In experiments on B2O3 (P3121), the volume is 9.05 Å³/atom (diffraction).
Task: estimate the r2SCAN result for B$_{2}$O$_{3}$ (boron oxide) (space group Pbcn, orthorhombic).
Answer: volume 7 Å³/atom

Q: What does r2SCAN+rVV10 give for the (10$\bar{1}$0) face of RbScO$_{2}$ (space group P6$_{3}$/mmc, hexagonal)?
A: The specific surface energy is 0.9 J/m^2.

Q: What does r2SCAN give for LiCr$_{4}$N$_{5}$ (space group I4/m, tetragonal)?
A: The formation enthalpy is -0.7 eV/atom.

Q: What does r2SCAN give for the (31$\bar{1}$) face of V$_{2}$Mo$_{2}$C$_{3}$ (space group C2/m, monoclinic)?
A: The specific surface energy is 1.8 J/m^2.

Q: What does r2SCAN+U give for Ni$_{6}$Ga$_{2}$O$_{9}$ (space group R$\bar{3}$, rhombohedral)?
A: The largest site-resolved magnetic moment is 1.65 μ_B, the spontaneous magnetization is 0.00 T and the lowest energy among non-FM spin configurations, referenced to FM is -58.8 meV per magnetic atom.

Q: What does r2SCAN give for Tb4Al13 (space group Im-3m)?
A: The bulk modulus B is 77 GPa.

Task: estimate the r2SCAN result for the (0001) surface of Ti3Al25 (space group R-3m).
Answer: specific surface energy 0.9 J/m^2

Task: estimate the LDA result for ThCu$_{4}$Zn (space group F$\bar{4}$3m, cubic).
Answer: modulus of rigidity 39 GPa and tensile modulus 107 GPa

Task: estimate the HSE06 result for LiAl$_{2}$TaW$_{2}$N$_{6}$ (space group Cmcm, orthorhombic).
Answer: bulk modulus calculated with the HSE06 hybrid functional 311 GPa, shear modulus calculated with the HSE06 hybrid functional 238 GPa and HSE06 Young's modulus 570 GPa

Q: What does r2SCAN give for Hg$_{4}$Zr$_{9}$N$_{6}$ (space group R$\bar{3}$m, rhombohedral)?
A: The D$_{calc}$ is 9.45 g/cm³, the energy above the convex hull of competing phases is 43 meV atom⁻¹, the atomization energy per atom is 5.60 eV/atom and the density of states at the Fermi level is 0.55 per eV per atom.

Q: What does r2SCAN+rVV10 give for the (001) face of Bi$_{3}$Cu$_{4}$O$_{4}$S$_{4}$ (space group I4/mmm, tetragonal)?
A: The specific surface energy is 0.2 J/m^2.

Task: estimate the r2SCAN+rVV10, against HSE06's band edges result for a silicon-on-phosphorus substitution in GeP$_{2}$N$_{4}$ (space group Pna2$_{1}$, orthorhombic).
Answer: dopant acceptor ionization energy E$_{A}$ − E$_{V}$ 0.67 eV and distance of the deepest charge transition level from the closer band edge 0.67 eV

Task: estimate the r2SCAN result for Ta$_{2}$WN$_{5}$ (space group C2/m, monoclinic).
Answer: net magnetization 0.0 μB/atom

Task: estimate the r2SCAN result for Ca$_{3}$Nb$_{4}$O$_{12}$F$_{2}$ (space group C2/c, monoclinic).
Answer: D$_{calc}$ 4.51 g/cm³, energy above the convex hull of competing phases 4 meV atom⁻¹ and atomization energy per atom 6.51 eV/atom

Task: estimate the r2SCAN result for LaFeOsSi$_{2}$ (space group I$\bar{4}$m2, tetragonal).
Answer: average vacancy-set energy 2.17 eV

Task: estimate the r2SCAN result for the (111) face of Ti$_{2}$TcSi$_{2}$ (space group P4/mbm, tetragonal).
Answer: work function φ 4.3 eV